Experimentally, BTe3O3F15 (P63/m) has a volume of 15.40 Å³/atom (diffraction). BTe3O3F15 [P63/m, hexagonal] was studied in rVV10, where its volume equals 14.4 Å³/atom.
Mg3NbAu4 [P4/mmm, tetragonal] (-1% biaxial strain in the (001) plane) was studied in MS-PBEl, where its volume equals 17.2 Å³/atom.